Simulation summary

Compound  Space group  System  Method  Calculated band gap [eV]  experiment
Ba3CaCo2Na2N2  Fmmm, #69  -  HSE06  0.00  -
CsRbCaH4  Cmcm, #63  -  evGW0@r2SCAN  6.10  -
Ti3Cu2Al4  C2/m  (001) surface, 20.3 Å film  HSE06  0.00  -
HfPo(11-20) slab  P6_3/mmc, #194  3.7 Å film  HSE06  0.00  -
vanadium tetraphosphide (VP4)  -  thin film exposing the (001) face, about 8 Å thick, with Sb for the outermost P  LDA  0.00  -
MnAl4(110) slab  I4/m, #87  4.4 Å film  TASK  0.00  -
Ba4Na4SeS3F4  I4mm  -  HSE06  4.15  -
Zr2InN(001) slab  Cmcm, #63  6.9 Å film  HSEsol  0.00  -
Mg5S3Te2  Immm, #71  -  PBEsol  0.25  -
Fe3PtNi2(110) slab  P4/mmm, #123  3.6 Å film  HSEsol  0.00  -
ZrO2  P4/nbm  -  TM  4.11  ZrO2 (P21/c): band gap = 5.5 eV
high-temperature La2WO6(100) slab  -  11.0 Å film  HISS+SOC  4.89  -
CdSn5Te2S4  C2/m  -  GW (G0W0 from r2SCAN)  0.29  -
CsAcS2  R3m, #160  -  r2SCAN+rVV10  3.19  -
RbLiSnCl6(11-20) slab  P312, #149  6.5 Å film  HSE06  4.41  -
Cd4ZnSe2S2Te  C2  -  HSE06  1.36  -